First-principles data

Within LDA, Pt (space group Fm-3m) (-1.2% biaxial strain in the (001) plane) is found to have a basal-plane ρλ of 3.355 10⁻¹⁶ Ω m², an out-of-plane (c-axis) ρλ product of 3.484 10⁻¹⁶ Ω m², an E_strain of 4.154 meV atom⁻¹ and a mean in-plane stress σ_∥ (positive = tensile) of -3.868 GPa.
wurtzite InN (space group P63mc) (+1% uniaxial strain along [0001]) was studied in PBEsol, where its V/N equals 15.6 Å3/atom. In the lab, unstrained InN (P63mc) shows a volume of 15.39 Å³/atom (diffraction).